First-principles data

Calculations on monoclinic ZnMnGe₂N₄ in P2₁, #4 with DFT-r2SCAN yield a net spin moment of 0.0 μB per atom.
With r2SCAN+U+rVV10, we obtain for trigonal Ni₂PdO₃ in P3̄m1, #164 a highest magnetic moment on any atom of 1.62 μB and a magnetization of 0.00 T.
With r2SCAN+rVV10, we obtain for monoclinic Cs₂La₃YCl₁₄ in P2₁/m, #11 a crystal density of 3.46 g/cm³, an energy relative to the most stable decomposition products of 25 meV per atom and a cohesive energy of 4.59 eV per atom.
Calculations on trigonal Be₂AlSi₂O₇F in P312, #149 with DFT-r2SCAN yield a high-frequency dielectric constant ε_∞ (r2SCAN) of 2.67.
In the lab, TiNiGa (P-62m) shows a volume of 14.08 Å³/atom (diffraction). With DFT-r2SCAN, we obtain for hexagonal TiNiGa in P6̄2m, #189 (nonmagnetic calculation) a volume per atom of 14 Å^3/atom.
With DFT-r2SCAN, we obtain for tetragonal CsInH₄ in P4/mmm, #123 a crystal density of 4.29 g/cm³ and a cohesive energy of 2.13 eV per atom.
Calculations on orthorhombic MnPdF₄ in Cmmm, #65 with r2SCAN+U yield a magnetization of 0.43 T.
Measurements on NiSeO3 (Pnma) find an ordered moment of 2.11 μB (for Ni, 2.3 K, neutron powder diffraction). With DFT-PBE, we obtain for orthorhombic NiSeO₃ in Pnma, #62 a highest magnetic moment on any atom of 1.50 μB, a magnetization of 0.00 T and an energy gain of the FM state over the most stable alternative spin configuration of -67 meV per magnetic atom.
Calculations on rhombohedral ZnBeS₂ in R3m, #160 with r2SCAN+rVV10 yield a volume per atom of 17 Å^3/atom.
With r2SCAN+rVV10, we obtain for monoclinic KCuHg₂I₆ in C2, #5 a net spin moment of 0.0 μB per atom.
With r2SCANh, we obtain for rhombohedral KRuO₃ in R3̄, #148 a computed smallest direct band-gap energy E_g,dir of 1.94 eV and a crystal density of 4.33 g/cm³.
Calculations on NaLiAl2Te4 in I-4 with HSEsol yield a net spin moment of 0.0 μB per atom.
Calculations on orthorhombic YRuO₃ in Pnma, #62 with r2SCAN+rVV10 yield a volume per atom of 11 Å^3/atom.
With DFT-r2SCAN, we obtain for monoclinic Na₃H₂(BH₄) in Cc, #9 a B_0 of 16 GPa.
With DFT-HSE06, we obtain for hexagonal RbMgF₃ in P6₃/mmc, #194 a computed smallest direct band-gap energy E_g,dir of 9.07 eV.
With DFT-r2SCAN, we obtain for tetragonal AgBS₂ in I4̄2d, #122 a net spin moment of 0.0 μB per atom.
With DFT-HSE06, we obtain for Li2SiO3 in Cmc21 a net spin moment of 0.0 μB per atom.
In experiments on Cs2O (R-3m), the volume is 33.10 Å³/atom (diffraction). With r2SCAN+rVV10, we obtain for cubic Cs₂O in Fm3̄m, #225 a volume per atom of 30 Å^3/atom.
In experiments on Sb2Se2S (alloy, Pnma), the band gap is 1.25 eV (nanostructure, optical absorption). With DFT-HSE06, we obtain for rhombohedral Sb₂Se₂S in R3̄m, #166 a computed smallest direct band-gap energy E_g,dir of 0.31 eV.
Calculations on half-Heusler LiZnN with diffusion Monte Carlo on cohesion (with LDA's fixed nodes, against r2SCAN) yield a DMC correction to the cohesive energy of 0.06 eV per atom.
Calculations on orthorhombic HfMnP in Pnma, #62 (transition: Curie) with PBE force theorem, Monte Carlo yield a Curie temperature from the magnetic force theorem of 642 K.
Calculations on rhombohedral U₅AlC₃ in R3̄m, #166 with DFT-r2SCAN yield a heat of formation of -0.2 eV per atom.
With DFT-r2SCAN, we obtain for KAgPdF4 in Pmmm (no spin) a crystal density of 4.72 g/cm³ and a cohesive energy of 3.43 eV per atom.
Calculations on rhombohedral Na₂CrMoS₄ in R3̄m, #166 with DFT-r2SCAN yield a net spin moment of 0.0 μB per atom.